With DFT-r2SCAN, we obtain for Al substituting for Si in Hf2PdSi2 (Immm) (1 in 16) a lattice constant a of 3.795 Å, a cell length b of 5.379 Å, a unit cell dimension c of 8.114 Å, an average of the 3 shortest interatomic distances from the doping site of 2.421 Å and a relative change in mean atomic volume of 0.520 %. With DFT-r2SCAN, we obtain for orthorhombic AuCuCa2 (Cmmm, #65) a lattice constant a of 5.065 Å, a cell length b of 5.066 Å, a unit cell dimension c of 7.101 Å, a calculated density of 6.209 g cm⁻³, a ⟨dNN⟩ of 3.088 Å and a mean bond length at the Cu site for 8-fold coordination of 3.084 Å. With DFT-r2SCAN, we obtain for an Al-on-Mg substitution (Al_{Mg}) in tetragonal Rh6WMg (P4/mmm, #123) (substitution level 1/4) a lattice constant a of 5.427 Å, a unit cell dimension c of 3.816 Å, an average of the 12 shortest interatomic distances from the doping site of 2.700 Å and a relative change in mean atomic volume of -0.436 %. Calculations on MnP-type ZrTe (Pnma) with DFT-PBEsol yield a lattice constant a of 7.332 Å, a cell length b of 3.734 Å, a unit cell dimension c of 6.936 Å, a calculated density of 7.656 g cm⁻³, a ⟨dNN⟩ of 2.855 Å and a mean bond length at the Te site for 6-fold coordination of 2.936 Å. When ZrTe (Pnma) is measured, a = 7.391, b = 3.772, c = 6.943 Å (293 K, diffraction, on the paper's own axes).